Calculated properties

[GGA-PBE] O3SnZn [R32], nitrogen at the oxygen position (site 2 of 2), 1 of 24 replaced (remark: doubtful): maximum local spin moment = 0.474 μB
[PBE+U] rhombohedral BiFeO3 [R3c]: maximum local spin moment = 4.164 μB; vs experimental value: ordered moment = 3.8 μB (for Fe, approximate)
[LDA] Sr6In12PbAs11 [P31m] (remark: doubtful): maximum local spin moment = 0.016 μB
[GGA-PBEsol] Mn3Sn [P6_3/mmc]: maximum local spin moment = 1.657 μB; vs experimental value: ordered moment = 3 μB (for Mn, by neutron diffraction)
[r²SCAN+rVV10] FeH2O2 [P-3m1], two-dimensional crystal, 1L: maximum local spin moment = 3.675 μB
[HSE] AsCr2PS8, two-dimensional crystal: maximum local spin moment = 3.016 μB
[GGA-PBE] Cs2F6HgMn [Fm-3m]: maximum local spin moment = 2.784 μB
[GGA-PBE] Ga4N6ScY [Cm], carbon at the nitrogen position (site 3 of 4), doped with 8.33% carbon: maximum local spin moment = 0.299 μB
[r²SCAN] MgMnO2 [C2/m]: maximum local spin moment = 4.483 μB
[LDA] AlGe2Ni12Si [I4/mmm]: maximum local spin moment = 0.000 μB
[WC] VCrCl6, sheet: maximum local spin moment = 2.650 μB
[r²SCAN] Br6Mg2V [P-31m]: maximum local spin moment = 2.671 μB
[LDA] Cl4MnZn, two-dimensional crystal: maximum local spin moment = 4.409 μB
[r²SCAN] Ag2O6SiTe [R3], bismuth at the silicon position, 1 of 4 replaced: maximum local spin moment = 0.138 μB
[r²SCAN0] stannite Cu2Se4SnZn, iodine at the selenium position, 1 of 20 replaced: maximum local spin moment = 0.058 μB
[GGA-PBEsol] HfO4V [P2_1], (001) surface, 5.0-Å-thick slab: maximum local spin moment = 0.767 μB
[GGA-PBEsol] MgNi2O3 [P-3m1], (10-10) surface, 10.3 Å film (remark: doubtful): maximum local spin moment = 1.434 μB
[GGA-PBEsol] SnSiO4 [C2221], Cl substituting for O (site 2 of 2), 6.25% Cl (remark: doubtful): maximum local spin moment = 0.338 μB
[GGA-PBE] B2 CoSi, lithium at the cobalt position, 1 of 16 replaced: maximum local spin moment = 0.657 μB
[r²SCAN+D3(BJ)-ATM] Gd2O3, (0001) surface slab, ≈12-Å-thick layer: maximum local spin moment = 6.834 μB
[HSE] SnGeCr2Te6, sheet: maximum local spin moment = 3.247 μB
[HSE] Mn5O8 [C2/m]: maximum local spin moment = 3.913 μB; vs experimental value: ordered moment = 2.4 μB (for Mn, 9 K, neutron powder diffraction)
[LDA] AgI6LiRe [R3], two-dimensional crystal, 1L: maximum local spin moment = 1.984 μB
[HSEsol] R-MnO2 (remark: not the ground state): maximum local spin moment = 2.583 μB; vs experimental value: MnO2 (rutile, P42/mnm): ordered moment = 2.34 μB (for Mn, neutron scattering)